- triclinic Sc₄Hf₃O₁₂ (space group P-1): PBEsol K_0 193 GPa
- Na3SbO (space group Cm): r²SCAN+rVV10 volume per atom 21.6 Å³ per atom
- hexagonal Lu₂TaAlC₂ (space group P6₃/mmc): r2SCAN volume per atom 16.0 Å³ per atom
- Cu(N2)(AsF6) (space group P212121): r2SCAN high-frequency dielectric constant ε_∞ (r2SCAN) 2.26
- hexagonal ZnTi₃N₂ (space group P6₃/mmc): r2SCAN theoretical density 5.53 g/cc, decomposition energy (negative if stable) 43 meV/atom, atomisation energy per atom 5.58 eV/atom, density of states at the Fermi energy 0.38 per eV per atom
- tetragonal HgCd₃O₄ (space group I-42m): r2SCAN magnetic moment 0.00 μB/atom
- MnAl2B (space group Cmcm): r2SCAN magnetic moment 0.00 μB/atom
- InAs (110): r²SCAN+rVV10 χ (semilocal DFT) 4.75 eV, semilocal ionization energy 5.03 eV; vs experiment: electron affinity = 4.9 eV (single crystal, (110) face, photoelectric threshold minus gap), ionisation energy = 5.42 eV ((110) face)
- tetragonal KIr₄Si₄ (space group P4/mmm): r2SCAN magnetic moment 0.00 μB/atom
- tetragonal Ba₂Th₅S₇ (space group I4/mmm), ISPIN = 1: r²SCAN+rVV10 heat of formation -2.08 eV/atom
- rhombohedral Ta₄GeC₃ (space group R-3m): r2SCAN heat of formation -0.55 eV/atom
- Ag2TeCl6 (space group R-3): HSE06 calculated VBM–CBM gap 3.45 eV
- monoclinic Mg₂MnTiN₄ (10-1) (space group P2/m): PBEsol surface energy σ 1.21 J/m^2
- tetragonal YRh₂Si₂ (space group I4/mmm): r2SCAN theoretical density 7.17 g/cc, decomposition energy (negative if stable) -101 meV/atom, atomisation energy per atom 6.06 eV/atom, density of states at the Fermi energy 0.44 per eV per atom
- orthorhombic TiB (space group Immm): r2SCAN heat of formation -0.80 eV/atom; vs experiment: TiB (Pnma): formation enthalpy = -160 kJ/mol (298 K)
- Ge3SiO8 (space group P3121): r2SCAN high-frequency dielectric constant ε_∞ (r2SCAN) 2.79
- Sc2BeB2C (space group P-6m2): r2SCAN rigidity modulus 185 GPa, elastic modulus 416 GPa
- cubic KScTe₂ (space group Fd-3m): r²SCAN+rVV10 heat of formation -1.43 eV/atom
- fergusonite YNbO₄: PBEsol theoretical density 5.63 g/cc, decomposition energy (negative if stable) -102 meV/atom; vs experiment: density = 5.52 g/cm³
- hexagonal CsTaW₃Se₂S₆ (space group P6₃/mmc): r²SCAN+rVV10 theoretical density 6.19 g/cc, decomposition energy (negative if stable) -24 meV/atom, atomisation energy per atom 5.53 eV/atom
- Ag2CdSnTe2Se2 (space group Fmm2): r²SCAN+rVV10 volume per atom 30.3 Å³ per atom
- tetragonal Ba₂Nd₂Hg₂H (space group I-4): r²SCAN+rVV10 heat of formation -0.48 eV/atom
- Li8Ti18N27 (space group P-31m), interstitial H: r2SCAN binding energy of an extra hydrogen atom to the host lattice 1.72 eV, relaxation volume Ω_rel of an interstitial hydrogen atom 0.3 Å^3, change in total magnetic moment of the cell on adding one H atom 0.00 Bohr magnetons
- Ni3Cu2 (space group R-3m): r2SCAN (remark: the magnetic order is undecided) highest magnetic moment on any atom 0.80 Bohr magnetons, J_s 0.00 T, absolute spin polarisation at the Fermi level 0.00 %, energy of the lowest non-ferromagnetic order relative to the ferromagnetic state -2 meV per magnetic atom
- CoPtP (space group Pmn21): r2SCAN K_0 187 GPa
- BaPdS2 (space group Cmcm), neutral S vacancy, S-rich: r²SCAN+rVV10 E_f 2.24 eV
- monoclinic Cr₅IrTa₆O₂₄ (space group P2/m): r²SCAN+U heat of formation -2.73 eV/atom
- Gd3Al4SiO11N (space group F222): r2SCAN heat of formation -3.30 eV/atom
- triclinic TlDy₁₅O₂₃(O₂) (space group P1): r2SCAN K_0 151 GPa
- orthorhombic Y₂SiO₄Te (space group Pbcm), H at an interstitial site (Hᵢ): the study of a defect (r²SCAN, against HSE06's band edges) E_f(defect) at E_F = (E_V + E_C)/2 for the most favorable chemical potentials 1.85 eV
- tetragonal Nb₄SeS (space group P4mm): r²SCAN, for its lowest face specific surface energy 0.09 J/m^2, work function Φ 4.07 eV
- tetragonal Co₂Pt₃ (space group I4/mmm): r2SCAN highest magnetic moment on any atom 2.24 Bohr magnetons, J_s 0.89 T, absolute spin polarisation at the Fermi level 53 %, energy of the lowest non-ferromagnetic order relative to the ferromagnetic state 15 meV per magnetic atom